DFT results

tetragonal ordered Ta₁.₅Nb₀.₅Mo (I4/mmm), biaxially strained by +1% in the (001) plane
functional: r²SCAN
volume per atom: 17.3 A^3/atom

TaWMo2C4 (P3m1), +2% biaxial strain in the (0001) plane
functional: LDA
volume per atom: 10.6 A^3/atom

TiTaRu2Ga4 (P4mm)
functional: optB86b-vdW
volume per atom: 15.8 A^3/atom

tetragonal GeIn₄Sc₅ (P4/mmm), biaxially strained by +3% in the (110) plane
functional: PET-OMat-S (machine-learned potential)
volume per atom: 22.5 A^3/atom

monoclinic sulphur (S) (P2₁/c), biaxially strained by +2% in the (010) plane
functional: rev-vdW-DF2
volume per atom: 24.4 A^3/atom
experiment: unstrained S (P21/c): volume 24.30 Å³/atom (diffraction)

trigonal CoO₆PdSr (P3̄1c)
functional: CHGNet 0.3.0 (machine-learned potential)
volume per atom: 13.5 A^3/atom

tetragonal C₂Mn₆O (P4₂/mnm)
functional: r²SCAN
volume per atom: 11.0 A^3/atom

orthorhombic GeIr₃La₄ (Pmm2), at 3 GPa
functional: r²SCAN
volume per atom: 24.0 A^3/atom

monoclinic ordered FeI₂.₅Br₀.₅ (Cm)
functional: rVV10
remark: doubtful: the run may have ended in a false, metastable or unconverged electronic or spin state
volume per atom: 31.3 A^3/atom

Zr2PdAu3Al2 (P3m1)
functional: EAM (force field)
volume per atom: 19.8 A^3/atom

cubic Cd₆O₈Zr (Fm3̄m), at 2 GPa
functional: mBEEF
volume per atom: 14.0 A^3/atom

Sc3In2N5 (Immm)
functional: SevenNet-0 (machine-learned potential)
volume per atom: 12.1 A^3/atom

Hg3S2Se (P63mc), at 2 GPa
functional: optB86b-vdW
volume per atom: 26.6 A^3/atom

Co4Ga3Sn (P4/mmm)
functional: r²SCAN
volume per atom: 12.3 A^3/atom

BiNS2F6 (Cmmm)
functional: rev-vdW-DF2
remark: doubtful: two programs disagree under rev-vdW-DF2
volume per atom: 17.3 A^3/atom

tetragonal Ag₄InMg₅ (P4/mmm)
functional: PBEsol
volume per atom: 18.7 A^3/atom